At the r²SCAN's bands fitted to HSE06's (with spin-orbit coupling) level, AgInTeSe in I212121, No. 24 (temperature: 900, bands: hse06, carriers: holes, doping: 19) shows a band gap of the bands used, in HSE06 with spin-orbit coupling of 0.78 eV.

At the r²SCAN+U level, Mg4NiO5 in C2/m, No. 12 (temperature: 300) shows a share of the heat-carrying phonons' scattering that is by four-phonon collisions at 300 K by the Boltzmann equation in r2SCAN+U of 5.8 %, a free path beyond which half of the heat is carried at 300 K by the Boltzmann equation in r2SCAN+U of 67.1 nm and a rise in the lattice thermal conductivity in r2SCAN+U at 300 K with one isotope of each element of 6.1 %.

According to Boltzmann equation in r²SCAN, zinc-blende GaN in F-43m (temperature: 300) has a mean lattice thermal conductivity in r2SCAN at 300 K of 224.1 W/(m K), a lattice thermal conductivity in its worst direction at 300 K by the Boltzmann equation in r2SCAN of 224.11 W/(m K), a ratio of the best direction's lattice thermal conductivity to the worst's at 300 K by the Boltzmann equation in r2SCAN of 1.00, a mean width of the phonons, as a share of their frequency, at 300 K by the Boltzmann equation in r2SCAN of 0.16 % and a share of the lattice thermal conductivity that is tunnelling between modes at 300 K by the Boltzmann equation in r2SCAN of 0.55 %. Measurements on GaN (P63mc) find a thermal conductivity of 210 W/(m K) (300 K).

According to HSE06 with spin-orbit coupling where it matters, averaged at 300 K, over all directions, Sr5Sb2O2 in Ima2, No. 46 has a mean hole mass in HSE06 of 0.37 mₑ.

At the Boltzmann equation in the hybrid HSE06 level, Hf2ZrO3 in P-62m (temperature: 300) shows a mean lattice thermal conductivity in HSE06 at 300 K of 29.0 W/(m K), a lattice thermal conductivity in its worst direction at 300 K by the Boltzmann equation in HSE06 of 27.98 W/(m K), a ratio of the best direction's lattice thermal conductivity to the worst's at 300 K by the Boltzmann equation in HSE06 of 1.11, a mean width of the phonons, as a share of their frequency, at 300 K by the Boltzmann equation in HSE06 of 0.58 % and a share of the lattice thermal conductivity that is tunnelling between modes at 300 K by the Boltzmann equation in HSE06 of 0.29 %.

At the r²SCAN+rVV10 level, pyrite-type PtSb2 in Pa-3, No. 205 shows a magnetic moment of 0.00 μB/atom.

At the DFT (r2SCAN) level, SnP2O7 in P21/c, No. 14 shows an electron effective mass of 0.66 m_e.

At the DFT (r2SCAN) level, Mg2HfZr3N6 in P3m1, No. 156 shows a bulk modulus of 204 GPa.

At the DFT (r2SCAN) level, NbRuB in Pmma, No. 51 shows a volume of 12.2 Å³/atom.

At the Boltzmann equation in r²SCAN+U, with Cu's mass set to 197 level, CuCo2AuO4 in P-6m2, No. 187 (temperature: 300, mass of: Cu, mass: 197.0) shows a share of the lattice thermal conductivity that is tunnelling between modes at 300 K by the Boltzmann equation in r2SCAN+U, with one element's mass changed of 0.11 %, a share of the heat-carrying phonons' scattering that is by four-phonon collisions at 300 K by the Boltzmann equation in r2SCAN+U, with one element's mass changed of 8.1 %, a free path beyond which half of the heat is carried at 300 K by the Boltzmann equation in r2SCAN+U, with one element's mass changed of 103.6 nm, a lattice thermal conductivity along a at 300 K by the Boltzmann equation in r2SCAN+U, with one element's mass changed of 86.04 W/(m K), a lattice thermal conductivity along b at 300 K by the Boltzmann equation in r2SCAN+U, with one element's mass changed of 86.04 W/(m K) and a lattice thermal conductivity along c at 300 K by the Boltzmann equation in r2SCAN+U, with one element's mass changed of 44.95 W/(m K).

According to DFT (r2SCAN), Sc2MoC3 in P-3m1, No. 164 has a magnetic moment of 0.00 μB/atom.

At the r²SCAN+U level, FeW2O6 in P-1 shows a formation energy of -1.94 eV/atom.